Calculated properties

## NiSi3P4 (I-42m)
r²SCAN shifted to the HSE06 gap results
n(0): 3.81
optical permittivity ε_opt: 14.5
real part of the complex refractive index at 589 nm: 4.63
Δn(λ → ∞): 0.108
birefringence (λ = 589 nm): 0.349
photon energy at which the direct absorption coefficient reaches 1 μm⁻¹: 1.29 eV

## Ba2BiSbO6 (R-3, #148)
r²SCAN shifted to the HSE06 gap results
n(0): 2.15
optical permittivity ε_opt: 4.63
real part of the complex refractive index at 589 nm: 2.23
Δn(λ → ∞): 0.026
birefringence (λ = 589 nm): 0.029
V-number: 19

## C13H19NO2 (P-1, #2)
r²SCAN+rVV10 shifted to the HSE06 gap results
n(0): 1.68
optical permittivity ε_opt: 2.81
real part of the complex refractive index at 589 nm: 1.70
Δn(λ → ∞): 0.183
birefringence (λ = 589 nm): 0.216
V-number: 33

## Rb2Mg3NbF12 (R-3m, #166)
r²SCAN shifted to the HSE06 gap results
n(0): 1.42
optical permittivity ε_opt: 2.01
real part of the complex refractive index at 589 nm: 1.43
Δn(λ → ∞): 0.001
birefringence (λ = 589 nm): 0.001
photon energy at which the direct absorption coefficient reaches 1 μm⁻¹: 6.63 eV

## sodium iron trifluoride (Cmcm, #63)
r²SCAN+U shifted to the HSE06 gap results
n(0): 1.48
optical permittivity ε_opt: 2.20
real part of the complex refractive index at 589 nm: 1.49
Δn(λ → ∞): 0.009
birefringence (λ = 589 nm): 0.010
V-number: 64

## C6H7ClCoN2O3 (P21/c, #14)
r²SCAN+rVV10 shifted to the HSE06 gap results
n(0): 1.79
optical permittivity ε_opt: 3.19
real part of the complex refractive index at 589 nm: 1.85
Δn(λ → ∞): 0.233
birefringence (λ = 589 nm): 0.294
V-number: 13

## Cs3Ce3ThSe8 (R-3m)
r²SCAN+rVV10 shifted to the HSE06 gap results
n(0): 2.05
optical permittivity ε_opt: 4.19
real part of the complex refractive index at 589 nm: 2.11
Δn(λ → ∞): 0.104
birefringence (λ = 589 nm): 0.122
V-number: 22

## K3Pb2Cl8 (P-1)
r²SCAN+rVV10 shifted to the HSE06 gap results
n(0): 1.80
optical permittivity ε_opt: 3.22
real part of the complex refractive index at 589 nm: 1.80
Δn(λ → ∞): 0.150
birefringence (λ = 589 nm): 0.095
photon energy at which the direct absorption coefficient reaches 1 μm⁻¹: 0.95 eV

## NaTl2PaS4 (P2/m, #10)
r²SCAN+rVV10 shifted to the HSE06 gap results
n(0): 2.58
optical permittivity ε_opt: 6.66
real part of the complex refractive index at 589 nm: 2.80
Δn(λ → ∞): 0.306
birefringence (λ = 589 nm): 0.406
photon energy at which the direct absorption coefficient reaches 1 μm⁻¹: 2.64 eV

## C14H14N2O6Sn (C2/c)
r²SCAN+rVV10 shifted to the HSE06 gap results
n(0): 1.77
optical permittivity ε_opt: 3.15
real part of the complex refractive index at 589 nm: 1.82
Δn(λ → ∞): 0.337
birefringence (λ = 589 nm): 0.388
V-number: 21

## C9H14Br4 (P-1)
r²SCAN+rVV10 shifted to the HSE06 gap results
n(0): 1.77
optical permittivity ε_opt: 3.12
real part of the complex refractive index at 589 nm: 1.79
Δn(λ → ∞): 0.111
birefringence (λ = 589 nm): 0.120
V-number: 41

## C5H7Cl2N5O (Pnma)
r²SCAN+rVV10 shifted to the HSE06 gap results
n(0): 1.76
optical permittivity ε_opt: 3.11
real part of the complex refractive index at 589 nm: 1.80
Δn(λ → ∞): 0.366
birefringence (λ = 589 nm): 0.407
V-number: 26

## Cs3LaNb2O8 (P-3m1)
r²SCAN shifted to the HSE06 gap results
n(0): 1.80
optical permittivity ε_opt: 3.24
real part of the complex refractive index at 589 nm: 1.83
Δn(λ → ∞): 0.037
birefringence (λ = 589 nm): 0.039
V-number: 40

## rubidium orthoborate (P21/c, #14)
r²SCAN shifted to the HSE06 gap results
n(0): 1.61
optical permittivity ε_opt: 2.59
real part of the complex refractive index at 589 nm: 1.63
Δn(λ → ∞): 0.029
birefringence (λ = 589 nm): 0.032
V-number: 48

## Cu3Ti(PO4)4 (Pm, #6)
r²SCAN shifted to the HSE06 gap results
n(0): 2.29
optical permittivity ε_opt: 5.24
real part of the complex refractive index at 589 nm: 2.26
Δn(λ → ∞): 0.692
birefringence (λ = 589 nm): 1.299
photon energy at which the direct absorption coefficient reaches 1 μm⁻¹: 1.61 eV

## C12H8N2O4S2 (C2/c)
r²SCAN+rVV10 shifted to the HSE06 gap results
n(0): 1.97
optical permittivity ε_opt: 3.90
real part of the complex refractive index at 589 nm: 2.12
Δn(λ → ∞): 0.452
birefringence (λ = 589 nm): 0.578
V-number: 7.1

## FrTaN2 (I-42d, #122)
r²SCAN shifted to the HSE06 gap results
n(0): 2.36
optical permittivity ε_opt: 5.56
real part of the complex refractive index at 589 nm: 2.53
Δn(λ → ∞): 0.000
birefringence (λ = 589 nm): 0.001
V-number: 9.4

## Ba2GeSe5 (P21/c, #14)
r²SCAN+rVV10 shifted to the HSE06 gap results
n(0): 2.53
optical permittivity ε_opt: 6.41
real part of the complex refractive index at 589 nm: 2.84
Δn(λ → ∞): 0.178
birefringence (λ = 589 nm): 0.307
photon energy at which the direct absorption coefficient reaches 1 μm⁻¹: 2.29 eV

## SBr3Cl (Pmn21, #31)
r²SCAN+rVV10 shifted to the HSE06 gap results
n(0): 2.33
optical permittivity ε_opt: 5.45
real part of the complex refractive index at 589 nm: 2.57
Δn(λ → ∞): 0.773
birefringence (λ = 589 nm): 1.053
V-number: 6.6

## Bi2CuInSe5 (Cmc21, #36)
r²SCAN+rVV10 shifted to the HSE06 gap results
n(0): 3.71
optical permittivity ε_opt: 13.8
real part of the complex refractive index at 589 nm: 4.77
Δn(λ → ∞): 0.206
birefringence (λ = 589 nm): 0.332
photon energy at which the direct absorption coefficient reaches 1 μm⁻¹: 1.37 eV

## Y7ScO12 (C2/c, #15)
r²SCAN shifted to the HSE06 gap results
n(0): 1.90
optical permittivity ε_opt: 3.62
real part of the complex refractive index at 589 nm: 1.93
Δn(λ → ∞): 0.002
birefringence (λ = 589 nm): 0.003
V-number: 43

## Rb3NaCo2Cl8 (P-3m1, #164)
r²SCAN+U+rVV10 shifted to the HSE06 gap results
n(0): 1.62
optical permittivity ε_opt: 2.63
real part of the complex refractive index at 589 nm: 1.64
Δn(λ → ∞): 0.031
birefringence (λ = 589 nm): 0.034
V-number: 42

## orthorhombic silver chromate
r²SCAN shifted to the HSE06 gap results
n(0): 2.49
optical permittivity ε_opt: 6.22
real part of the complex refractive index at 589 nm: 2.83
Δn(λ → ∞): 0.050
birefringence (λ = 589 nm): 0.142
photon energy at which the direct absorption coefficient reaches 1 μm⁻¹: 2.55 eV

## Tl2CO3 (C2/m)
r²SCAN+rVV10 shifted to the HSE06 gap results
n(0): 2.14
optical permittivity ε_opt: 4.57
real part of the complex refractive index at 589 nm: 2.23
Δn(λ → ∞): 0.200
birefringence (λ = 589 nm): 0.236
V-number: 16

## RbCuWS4 (P21/m)
r²SCAN+rVV10 shifted to the HSE06 gap results
n(0): 2.38
optical permittivity ε_opt: 5.66
real part of the complex refractive index at 589 nm: 2.61
Δn(λ → ∞): 0.277
birefringence (λ = 589 nm): 0.358
photon energy at which the direct absorption coefficient reaches 1 μm⁻¹: 2.68 eV

## wurtzite cadmium oxide
r²SCAN shifted to the HSE06 gap results
n(0): 2.32
optical permittivity ε_opt: 5.37
real part of the complex refractive index at 589 nm: 2.15
Δn(λ → ∞): 0.089
birefringence (λ = 589 nm): 0.126
photon energy at which the direct absorption coefficient reaches 1 μm⁻¹: 1.11 eV
experiment: CdO (Fm-3m): electronic permittivity 5.4; CdO (phase not stated): refractive index 2.49 (298 K, lithium line)

## Cs2NaSc3F12 (R-3m)
r²SCAN shifted to the HSE06 gap results
n(0): 1.44
optical permittivity ε_opt: 2.08
real part of the complex refractive index at 589 nm: 1.45
Δn(λ → ∞): 0.039
birefringence (λ = 589 nm): 0.042
V-number: 81

## indium sulfide bromide (P21/c, #14)
r²SCAN+rVV10 shifted to the HSE06 gap results
n(0): 2.25
optical permittivity ε_opt: 5.04
real part of the complex refractive index at 589 nm: 2.35
Δn(λ → ∞): 0.130
birefringence (λ = 589 nm): 0.146
V-number: 17

## Rb4SnSiS6 (Cm, #8)
r²SCAN+rVV10 shifted to the HSE06 gap results
n(0): 1.93
optical permittivity ε_opt: 3.73
real part of the complex refractive index at 589 nm: 1.99
Δn(λ → ∞): 0.109
birefringence (λ = 589 nm): 0.130
V-number: 20

## AuAsF6 (Ia-3)
r²SCAN shifted to the HSE06 gap results
n(0): 1.61
optical permittivity ε_opt: 2.60
real part of the complex refractive index at 589 nm: 1.64
photon energy at which the direct absorption coefficient reaches 1 μm⁻¹: 3.02 eV
calculated offset of the absorption onset above the band gap: 0.47 eV
photon energy at which the direct absorption coefficient reaches 10 μm⁻¹: 5.87 eV

## Ba4NiSbO8 (Cmmm)
r²SCAN+U shifted to the HSE06 gap results
n(0): 2.12
optical permittivity ε_opt: 4.49
real part of the complex refractive index at 589 nm: 2.43
Δn(λ → ∞): 0.236
birefringence (λ = 589 nm): 0.598
photon energy at which the direct absorption coefficient reaches 1 μm⁻¹: 2.16 eV

## HgSiAsH (P3m1)
r²SCAN+rVV10 shifted to the HSE06 gap results
n(0): 2.80
optical permittivity ε_opt: 7.82
real part of the complex refractive index at 589 nm: 3.26
Δn(λ → ∞): 0.414
birefringence (λ = 589 nm): 0.676
photon energy at which the direct absorption coefficient reaches 1 μm⁻¹: 2.40 eV